First-principles data

[DFT (PBEsol)] Pt₆Ge₂Si (space group P6̄, no. 174): ΔH_f = -0.47 eV atom⁻¹
[DFT (PBEsol)] aluminum tantalum vanadium oxide (Al₂TaVO₈) (space group Cm, no. 8): ΔH_f = -2.82 eV atom⁻¹
[PET-MAD-S 1.6 (machine-learned potential)] indium scandium aluminum nitride (InScAl₂N₄) (space group Pm, no. 6): ΔH_f = -1.29 eV atom⁻¹
[SevenNet-0 (machine-learned potential)] BaTiO3 (space group Amm2): ΔH_f = -3.14 eV atom⁻¹; vs observed: BaTiO3 (P4mm): formation enthalpy = -1660 kJ/mol, or -3.441 eV/atom (298 K, Barin's thermochemical tables)
[PBE+U] calcium manganese niobium oxide (Ca₃MnNb₂O₉) (space group P3̄m1, no. 164): ΔH_f = -3.02 eV atom⁻¹
[DFT (PBE)] B₅NP₂As₂ (space group R3m, no. 160): ΔH_f = -0.06 eV atom⁻¹
[DFT (PBE)] Ni₄GeSi₃ (space group R3, no. 146) (remark: doubtful: it includes the strain energy of another functional's geometry): ΔH_f = -0.30 eV atom⁻¹
[DFT (PBE)] Er-Fe-Al compound ErFe₂Al₁₀ (space group Cmcm, no. 63): ΔH_f = -0.35 eV atom⁻¹
[MACE-MPA-0 (machine-learned potential)] MoZrSiN (space group R3m, no. 160): ΔH_f = -0.56 eV atom⁻¹
[r²SCAN+rVV10] copper zinc oxide (CuZnO₂) (space group P4mm, no. 99): ΔH_f = -0.90 eV atom⁻¹
[DFT (PBEsol)] Nb-W-Al compound NbWAl₁₀ (space group P312, no. 149): ΔH_f = -0.19 eV atom⁻¹
[MS2] tantalum niobium vanadium oxide (TaNb₂VO₁₀) (space group Pm, no. 6) (remark: doubtful: it includes the strain energy of another functional's geometry): ΔH_f = -2.52 eV atom⁻¹
[PBE+U] titanium chromium iron oxide (Ti₂CrFeO₆) (space group P1, no. 1): ΔH_f = -2.80 eV atom⁻¹
[DFT (PBEsol)] TaSTe (space group P-6m2) (remark: doubtful: it includes the strain energy of another functional's geometry): ΔH_f = -0.69 eV atom⁻¹
[DFT (PBE)] BaAu5 (space group P6/mmm): ΔH_f = -0.46 eV atom⁻¹
[PET-MAD-S 1.6 (machine-learned potential)] Li-Ag-Cu-Bi compound Li₄AgCuBi₂ (space group R3m, no. 160): ΔH_f = -0.36 eV atom⁻¹
[DFT (r2SCAN)] Ir4Mn3Al (space group Im-3m): ΔH_f = -0.58 eV atom⁻¹
[DFT-LDA] SiGe₉ (space group R3m, no. 160): ΔH_f = 0.00 eV atom⁻¹
[DFT (r2SCAN)] nickel titanium oxide (Ni₂TiO₄) (space group Fd3̄m, no. 227) (remark: doubtful: it includes the strain energy of another functional's geometry): ΔH_f = -2.13 eV atom⁻¹
[MACE-MPA-0 (machine-learned potential)] tantalum niobium nitride (TaNb₂N₃) (space group Immm, no. 71): ΔH_f = -0.95 eV atom⁻¹
[DFT (r2SCAN)] W₃Ta₂CN₄ (space group Amm2, no. 38) (remark: doubtful: it includes the strain energy of another functional's geometry): ΔH_f = -0.62 eV atom⁻¹
[PBE+D3(BJ)] tungsten vanadium selenide (WVSe₄) (space group P6̄m2, no. 187): ΔH_f = -0.63 eV atom⁻¹
[DFT (PBEsol)] Fe-Ir-Mn-Ni compound Fe₇IrMnNi₅ (space group P4mm, no. 99) (remark: doubtful): ΔH_f = -0.02 eV atom⁻¹
[DFT-LDA] TiCsSSe (space group Pmm2, no. 25): ΔH_f = -1.07 eV atom⁻¹
[PET-OMat-S (machine-learned potential)] Ru-Fe-Pt compound RuFe₂Pt (space group P4/mmm, no. 123): ΔH_f = 0.01 eV atom⁻¹
[PBE+D3(BJ)] tin platinum sulfide (SnPtS₄) (space group P3̄m1, no. 164): ΔH_f = -0.50 eV atom⁻¹
[PET-OMat-S (machine-learned potential)] yttrium ruthenium iron silicide (Y₂RuFeSi₂) (space group P4̄m2, no. 115): ΔH_f = -0.72 eV atom⁻¹
[PBE+D4] Ga₂InAl₅P₂As₆ (space group Pm, no. 6) (remark: doubtful: it includes the strain energy of another functional's geometry): ΔH_f = -0.39 eV atom⁻¹
[SevenNet-l3i5 (machine-learned potential)] Ge₂SeTe (space group R3̄m, no. 166): ΔH_f = -0.14 eV atom⁻¹
[MACE-MPA-0 (machine-learned potential)] strontium lanthanum iridium oxide (Sr₂LaIrO₆) (space group R3̄, no. 148): ΔH_f = -2.44 eV atom⁻¹
[PET-MAD-S 1.6+D3(BJ) (machine-learned potential)] SnSi₂N₄ (space group Imma, no. 74): ΔH_f = -0.59 eV atom⁻¹
[DFT (PBEsol)] SnGe (space group F-43m): ΔH_f = 0.03 eV atom⁻¹